Hf2S (space group P63/mmc), +0.75% biaxial strain in the (0001) plane; DFT (r2SCAN); volume per atom: 19.6 Å3/atom
Mg2Zn2S3Se (space group P3m1); SCAN; volume per atom: 21.8 Å3/atom
Ca3PBrI2 (space group Pm, monoclinic); DFT (PBEsol) (remark: doubtful: it relaxed to a cell whose proportions differ from the given one's by over 8%); volume per atom: 37.5 Å3/atom
Ba2Zn4Al2SiGe (space group Amm2, orthorhombic), -2.25% uniaxial deformation along [001]; DFT (LDA); volume per atom: 20.1 Å3/atom
Sc2Ir (space group I4/mmm, tetragonal); DFT (r2SCAN); volume per atom: 20.1 Å3/atom
Mo4S7Se (space group Cm); r²SCAN+D3(BJ); volume per atom: 18.2 Å3/atom
Co3AgC (space group Pm-3m); DFT (LDA); volume per atom: 10.4 Å3/atom
RuPt2Cd (space group P4/mmm, tetragonal); LAK; volume per atom: 16.5 Å3/atom
InGa3Te3S (space group P3m1, trigonal); PET-OMAD-S+D3(BJ) (machine-learned potential); volume per atom: 27.2 Å3/atom
InGaAsSb (space group P4mm), +1.5% biaxial strain in the (001) plane; r²SCAN+SOC; volume per atom: 26.5 Å3/atom
Na3ScO3 (space group Pm-3m); r²SCAN0; volume per atom: 12.5 Å3/atom
α-SnS (space group Pnma), -1.5% biaxial strain in the (001) plane; PET-OMat-S (machine-learned potential); volume per atom: 25.5 Å3/atom; vs expt.: unstrained SnS (Pnma): volume = 24.19 Å³/atom (diffraction)
KSiO2H (space group Cmcm, orthorhombic); DFT (r2SCAN); volume per atom: 23.6 Å3/atom
anatase-type SnO2; PET-OMAD-S (machine-learned potential); volume per atom: 13.7 Å3/atom; vs expt.: SnO2 (P42/mnm): volume = 11.91 Å³/atom (diffraction)
TiWVC3 (space group P3m1, trigonal), +0.5% (10-10) biaxial strain; DFT (r2SCAN); volume per atom: 9.9 Å3/atom
Ti2VC3 (space group P-3m1, trigonal); DFT (r2SCAN); volume per atom: 9.7 Å3/atom